tetragonal Be3ZnO4 (I-42m); PBEsol; average volume per atom: 7.9 A^3/atom
tetragonal CsRbGeF4Br2 (I-4m2); HSE12s; average volume per atom: 27.5 A^3/atom
hexagonal Ti3Si5 (P-62m); PBEsol; average volume per atom: 14.0 A^3/atom
cubic CaZnAgIn (F-43m); r2SCAN+SOC; average volume per atom: 20.8 A^3/atom
hexagonal ZrAgSn (P63mc); HSE06; average volume per atom: 20.6 A^3/atom
orthorhombic LaAu2Pt3 (Cmmm); vdW-DF2; average volume per atom: 22.4 A^3/atom
rhombohedral BaTiO3 (R3m), +0.8% isotropic strain within the (11-20) plane; rigid-ion Morse (force field) (remark: doubtful); average volume per atom: 13.0 A^3/atom [experiment: unstrained BaTiO3 (R3m): volume 12.84 Å³/atom (diffraction)]
hexagonal Nb2N (P63/mmc); r2SCAN; average volume per atom: 13.6 A^3/atom
wolframite-type MgMoO4, -1.2% isotropic strain within the (001) plane; PET-OMat-S (machine-learned potential); average volume per atom: 11.1 A^3/atom [experiment: unstrained MgMoO4 (C2/m): volume 13.23 Å³/atom (293 K, diffraction)]
tetragonal Cs2KRbS2 (P-4m2); LDA; average volume per atom: 37.7 A^3/atom
trigonal GaAl3N3Sb (P3m1); rVV10; average volume per atom: 15.0 A^3/atom
trigonal Mg2Al2Se5 (P-3m1); PBEsol+D3(BJ); average volume per atom: 22.0 A^3/atom
tetragonal Li2Ag2TiS4 (I-42m); r2SCAN+D3(BJ); average volume per atom: 20.3 A^3/atom
Y3PdIn2 (P-3m1); r2SCAN; average volume per atom: 25.0 A^3/atom
Ca2PF (Pmmn); PBEsol+D3; average volume per atom: 20.4 A^3/atom
hexagonal CaCuSb (P63/mmc); r2SCAN; average volume per atom: 23.4 A^3/atom [experiment: volume 23.29 Å³/atom (diffraction)]
SrMgCu2 (R-3m); PBEsol; average volume per atom: 22.2 A^3/atom
orthorhombic TaNb2Mo3 (Cmmm); r2SCAN; average volume per atom: 16.7 A^3/atom
trigonal Al6P5As (P3m1), P = 0.5 GPa; PET-OMAD-S+D3(BJ) (machine-learned potential); average volume per atom: 20.2 A^3/atom
monoclinic Mg3ZnSi4O12 (C2); PBEsol; average volume per atom: 14.1 A^3/atom
Mo4S2Se5Te (P3m1); rVV10; average volume per atom: 21.1 A^3/atom
monoclinic Ni4TeS3 (Pm), uniaxial strain ε = +1.5% along [100]; r2SCAN+rVV10; average volume per atom: 17.2 A^3/atom
rhombohedral Au2Ga2Se3Te (R3m); rVV10; average volume per atom: 28.1 A^3/atom
orthorhombic Cs3AuBr2 (Immm); MACE-MPA-0 (machine-learned potential); average volume per atom: 49.1 A^3/atom
rhombohedral Ga4AlP3As2 (R3m), -3% isotropic strain within the (10-10) plane; PBEsol; average volume per atom: 20.3 A^3/atom
tetragonal ZrCoGe (P4/nmm); BEEF-vdW; average volume per atom: 15.9 A^3/atom
Mn2FeSn (F-43m); r2SCAN; average volume per atom: 15.0 A^3/atom
LaBi4AgS8 (R3m); LC-ωPBE; average volume per atom: 28.5 A^3/atom
monoclinic BiO2 (C2/c); vdW-DF3-opt2; average volume per atom: 14.3 A^3/atom [experiment: volume 13.98 Å³/atom (diffraction)]
antifluorite Rb2S; mBEEF; average volume per atom: 39.9 A^3/atom [experiment: volume 37.31 Å³/atom (diffraction)]
TiPtSi (F-43m); LDA; average volume per atom: 16.2 A^3/atom
cubic Si (Ia-3), P = 6 GPa; rSCAN; average volume per atom: 17.3 A^3/atom [experiment: Si (Ia-3) at ambient pressure: volume 18.26 Å³/atom (diffraction)]